Computed values

| formula | symmetry | case | measured | theory | remark | result |
|---|---|---|---|---|---|---|
| 1T-SnSe$_{2}$ | - | uniaxial [11-20] strain of +4.5% | - | LDA | without LO-TO splitting | highest Γ-point phonon frequency 233 1/cm |
| ordered LiBa$_{0.5}$Ca$_{0.5}$Sb | P-3m1 | - | - | GGA-PBEsol | doubtful: the gap is so narrow that the bands may be inverted | hole effective mass (harmonic mean over directions) 0.154 m0 |
| Zr$_{2}$PdSi$_{2}$ | P4/mbm | - | - | GGA-PBEsol | - | density of electronic states g(E) within roughly 0.2 eV on either side of the Fermi level 0.408 states/eV per atom; Hill shear modulus 95.11 GPa; E$_{VRH}$ 239.1 GPa; stiffness matrix element C11 265.8 GPa; stiffness matrix element C12 103.5 GPa; stiffness matrix element C13 123.3 GPa |
| LiAuH2 | R-3m | - | - | GGA-PBEsol | - | Hill shear modulus 21.87 GPa; E$_{VRH}$ 56.18 GPa; stiffness matrix element C11 66.21 GPa; stiffness matrix element C12 32.26 GPa; stiffness matrix element C13 23.05 GPa; stiffness matrix element C33 105.5 GPa |
| MoCuZn$_{2}$ | P4/mmm | - | - | HISS | - | min. optical phonon freq. at Γ (imag. as negative) 111.9 1/cm |
| Li$_{2}$CdGeSe$_{2}$Te$_{2}$ | Fmm2 | +2% (010) biaxial strain | - | r²SCAN | - | calculated energy gap 0.9 eV |
| Cd$_{2}$Fe$_{3}$Si | R-3m | - | - | HSE | - | atomic volume 15 Å³/atom |
| Sr2PtH4 | I4/mmm | -2% biaxial strain in the (001) plane | - | HSE | - | min. optical phonon freq. at Γ (imag. as negative) 86.22 1/cm |
| NbPt | Pmma | - | - | PET-OMAD-S (machine-learned potential) | - | atomic volume 16 Å³/atom |
| Au$_{3}$Hg$_{2}$In$_{3}$Te$_{8}$ | P-4 | - | - | GGA-PBEsol | - | stiffness matrix element C44 21.35 GPa; Voigt-Reuss-Hill Poisson ratio ν$_{VRH}$ 0.358; v$_{L}$ (polycrystal) 3.033 km/s; isotropic aggregate V$_{S}$ 1.425 km/s; θ$_{D}$ from the mean sound velocity 148.7 K |
| wurtzite ZnTe | P63mc | +3% biaxial strain in the (11-20) plane | - | bond-order (force field) | - | energy difference ΔE with respect to the unstrained lattice 13.24 meV atom⁻¹; average in-plane normal stress (+ tensile, − compressive) 2.480 GPa |
| ordered SrTe$_{0.25}$Se$_{0.75}$ | R-3m | - | - | GW (G0W0@r2SCAN) | - | calculated energy gap 3.2 eV |
| Pd4PtAg4 | I4/mmm | - | - | r²SCAN | - | atomic volume 16 Å³/atom |
| ordered BaSn$_{0.25}$Ge$_{0.75}$O$_{3}$ | P1 | - | - | GGA-PBEsol | - | static k value 14 |
| ZrNi$_{2}$Si$_{2}$ | I4/mmm | uniaxial [001] strain of +0.75% | unstrained ZrNi2Si2 (I4/mmm): volume = 13.61 Å³/atom (diffraction) | r²SCAN | - | atomic volume 14 Å³/atom |
| Au$_{3}$Ag | Pmm2 | at 4.5 GPa | - | vdW-DF-cx | - | atomic volume 17 Å³/atom |